First-principles data

Task: estimate the r2SCAN result for the (010) surface of Cs2SrZn2S4 [C2/m] (8.1 Å slab).
Answer: calculated E_g^dir 2.174 eV

Q: What does HSE06 give for the (110) surface of PtPdCu2 [Fm-3m] (6.3 Å slab) (remark: doubtful: it includes the strain energy of another functional's geometry)?
A: The surface formation energy is 1.53 J/m^2.

Q: What does HSE06 give for BaAu2GaAl [P4/nmm]?
A: The calculated electronic band gap is 0.00 eV.

Task: estimate the PBEsol result for titanium disilicide (TiSi2) [P2_1/m].
Answer: bulk modulus B 141 GPa
In the lab, TiSi2 (Fddd) shows a bulk modulus of 148.9 GPa (single crystal, Hill average of Nakamura's measured elastic constants).

Task: estimate the PBEsol result for the (100) surface of Ba5Mg [C2/m] (20.5 Å film).
Answer: DOS within ~0.2 eV of E_F 1.562 states/eV per atom

Task: estimate the MACE-MPA-0 (machine-learned potential) result for the point defect V_Nb^{0} (next to 7 Al, 5 Co and 4 Nb) in NbCoAl [Amm2] (36-atom simulation cell, with respect to the elemental phases).
Answer: E_form 3.27 eV

Task: estimate the GFN1-xTB (tight binding) result for the point defect Y_Ti in Ti3Se4 [P6_3/m] (1 in every 12 substituted).
Answer: DOS within ~0.4 eV of E_F 2.725 states/eV per atom

Q: What does r²SCAN+SOC give for the (100) surface of V5Au [Cmmm] (6.5 Å film)?
A: The workfunction is 4.86 eV.

Task: estimate the PBEsol+SOC result for the (100) surface of BaAgSn [P4/nmm] (9.7 Å slab).
Answer: surface formation energy 0.64 J/m^2

Q: What does HSE06 give for a (100)-oriented film of Sc2Pt5Zn (film thickness ~8 Å, plane indexed on the ordered lattice)?
A: The calculated electronic band gap is 0.00 eV.

Q: What does PBEsol give for C16N8H48BrCl3 [P1] (remark: doubtful: the cell isn't fully relaxed)?
A: The calculated electronic band gap is 4.95 eV.

Task: estimate the PBEsol result for ZrIrCu [Cmcm].
Answer: bulk modulus B 193 GPa

Task: estimate the rVV10 result for the point defect Bi_Si in InSiTe3 [P-31m] (16.7% Bi doping) (remark: doubtful).
Answer: total magnetization of the cell 0.248 μ_B and highest spin moment of any atom 0.040 μ_B

Q: What does r2SCAN give for a neutral Pd-on-Pt antisite (site 4 of 4) in Pt9Pd2Sb [P4/mmm] (24-atom cell)?
A: The DOS within ~0.4 eV of E_F is 1.130 states/eV per atom.

Q: What does HSE06 give for the point defect V_Ni^{0} (site 1 of 3) in Ni3Au3InSn5 [P3m1] (36-atom simulation cell, with respect to the elemental phases) (remark: doubtful: it includes the strain energy of another functional's geometry)?
A: The E_form is 0.90 eV.

Q: What does OFR2 give for the point defect Hg_S^{0} (site 3 of 3) in ordered Hg0.25Zn0.75S0.75Se0.25 [R3m] (32-atom simulation cell, with respect to the elemental phases) (remark: doubtful: it includes the strain energy of another functional's geometry)?
A: The E_form is 2.68 eV.